First-principles data

According to DFT (PBEsol), NbSe4Ti in C2/m has an energy of formation of -0.77 eV per atom.
At the r2SCAN+rVV10 level, Cr at the Hf position (site 1 of 2) in CaHf4S8 in R-3m (sublattice concentration 1/8) shows a density of states within about 0.4 eV of the Fermi level of 0.321 states/eV per atom, a spin polarisation near the Fermi level of 21.43 %, a net spin moment of the cell of 3.541 μB and a largest spin moment on one atom of 3.336 μB.
At the HSE06 hybrid DFT level, Ni substituting for Cu in MgYCu4 in F-43m (1 in 16) shows a density of states within about 0.4 eV of the Fermi level of 0.393 states/eV per atom.
According to HSE06 hybrid DFT, MgSc2YZn4 in R-3m has an elastic constant C33 of 109.3 GPa, an elastic constant C44 of 34.38 GPa and a Poisson's ratio (Hill average) of 0.276.
According to HSE06+D3(BJ), ordered In0.875Ga0.125Se in P3m1 has a calculated widest gap near the Fermi level of 1.104 eV and a calculated gap between filled and empty levels of 1.104 eV.
At the optB88-vdW level, Cd at the Ga position (site 1 of 3) in As2Ga3In3Sb4 in Pmm2 (sublattice concentration 1/6) (remark: doubtful: it includes the strain energy of another functional's geometry) shows a substitution energy of 0.55 eV.
According to DFT (PBEsol), a (10-10) film of Ba5Ca (about 13 Å thick ({11-20} on the underlying hexagonal axes), with Mg for the outermost Ba) has a mean distance to the nearest neighbour of 3.494 Å, a height between the outermost atoms of 8.983 Å and a distance from a replaced site to the nearest atom of the rest of the film of 3.404 Å.
At the HSE12 level, the (101) surface plane of bismuth niobate in I41/a (film thickness 9.6 Å) shows an ionization potential of 6.94 eV.
At the optB88-vdW level, the (001) surface plane of AlZr4 in I4/m (film thickness 4.2 Å) shows a density of states within about 0.2 eV of the Fermi level of 1.380 states/eV per atom.
According to DFT (PBEsol), neutral Zn on the Ga site (next to 2 N) in Ga2N8Si3Zn3 in Cmm2 (32-atom supercell, referenced to the pure elements) (remark: doubtful) has a defect formation energy of 1.28 eV.
At the TM level, the (001) surface plane of Ge2NY4 in I4/mmm (film thickness 15.1 Å) (remark: doubtful: it includes the strain energy of another functional's geometry) shows a surface energy of 0.96 J/m².
According to r2SCAN meta-GGA, the (110) surface of quaternary Heusler MnRhCoSn in F-43m (8.6 Å film) has a work function of 4.58 eV.
According to rev-vdW-DF2, As2Ni10PbSi in I4/mmm (remark: doubtful: it includes the strain energy of another functional's geometry) has an energy of formation of -0.17 eV per atom.
According to WC, D022 vanadium trialuminide has a density of states within about 0.4 eV of the Fermi level of 0.297 states/eV per atom.
At the HSE06 hybrid DFT level, the (001) surface of NaMoF6 in Fm-3m (8.4 Å film) shows an ionization potential of 7.35 eV.
According to HSE06 hybrid DFT, ZrTiAs2Te2 in Imm2 (remark: doubtful: it includes the strain energy of another functional's geometry) has an energy of formation of -0.91 eV per atom.
According to DFT (PBEsol), Hf2RuZn in P4/mmm (remark: doubtful) has a mean Fermi velocity of 3.580 10⁵ m/s.
At the WC level, BaNi3P2 in C2/m shows a calculated band gap of 0.00 eV.
At the DFT (PBEsol) level, ordered K0.5Na1.5O in Imma shows an energy of formation of -1.12 eV per atom.
At the HSE06 hybrid DFT level, a sheet of AuCoF6 in P-1 (1 layer) shows an ionization potential of 10.32 eV.
According to WC, AlCo3Cu2Ni6 in Immm has a density of states within about 0.4 eV of the Fermi level of 1.131 states/eV per atom, a spin polarisation near the Fermi level of -55.97 % and a largest spin moment on one atom of 1.694 μB.
According to HSE06 hybrid DFT, Mn at the Hf position in orthorhombic perovskite strontium hafnate in Pnma (sublattice concentration 1/8) has a calculated widest gap near the Fermi level of 3.237 eV, a calculated gap between filled and empty levels of 3.237 eV, a net spin moment of the cell of 3 μB and a largest spin moment on one atom of 2.796 μB. In experiments on SrHfO3 (Pnma), the band gap is 6.1 eV (film, spectroscopic ellipsometry).
At the r2SCAN meta-GGA level, the (10-10) surface of Y3AuAl3Ge2 in P-62m (12.1 Å film) shows a mean distance to the nearest neighbour of 2.758 Å, a distance between the film's outermost nuclei of 10.95 Å and a shortest distance between two atoms of 2.630 Å.
At the MACE-MPA-0 (machine-learned potential) level, a neutral Nb vacancy in HfNbTa in P3m1 (27-atom supercell, referenced to the pure elements) shows a defect formation energy of 2.16 eV.